First-principles data

Crystal  Symmetry  Case  Functional  Remark  Result  expt.
cotunnite-type europium dichloride  -  neutral vacancy on the Cl sublattice (12-fold site), 24-atom cell  DD-r²SCANH  -  computed widest gap in the density of states around EF 2.276 eV; computed HOMO-LUMO gap 2.276 eV; total magnetic moment per cell 57 Bohr magnetons; largest single-site spin moment (m_max) 7.000 Bohr magnetons  -
In3Ga5P8  Amm2  neutral Ga vacancy (site 2 of 3), 32-atom cell  HSE06  -  computed widest gap in the density of states around EF 1.609 eV; computed HOMO-LUMO gap 0.000 eV  -
LiH2AsOF6  Imma  neutral F vacancy (site 1 of 2), 44-atom cell  HSE06  doubtful  computed widest gap in the density of states around EF 2.642 eV  -
cubic magnesium peroxide  -  Ge-for-Mg substitution, 1 in 16  PBEsol  -  computed widest gap in the density of states around EF 2.151 eV; computed HOMO-LUMO gap 2.151 eV  MgO2 (Pa-3): optical gap 4.41 eV (nanostructure, UV-Vis absorption)
magnesium cadmium zinc oxide (Mg2CdZnO4)  Cm  -  GW (G0W0 from PBEsol)  -  computed widest gap in the density of states around EF 2.518 eV; computed HOMO-LUMO gap 2.518 eV  -
GaIn5P4As2  P3m1  neutral As on the P site (site 1 of 4), 36-atom cell  HSE06  -  computed widest gap in the density of states around EF 0.937 eV; computed HOMO-LUMO gap 0.937 eV  -
LuHCl  -  O substituting for H in a sheet, 1 in 8  r²SCAN+rVV10  doubtful: the moment doesn't fit the electron count, so bands are partly filled on this k-mesh  computed widest gap in the density of states around EF 2.790 eV; computed HOMO-LUMO gap 0.000 eV  -
α-PbO2-type GeO2  Pbcn  B substituting for Ge, 1 in 8  GW (G0W0 from r²SCAN)  -  computed widest gap in the density of states around EF 2.159 eV; computed HOMO-LUMO gap 1.992 eV  undoped GeO2 (amorphous): optical gap 5.6 eV (absorption edge, fused glass)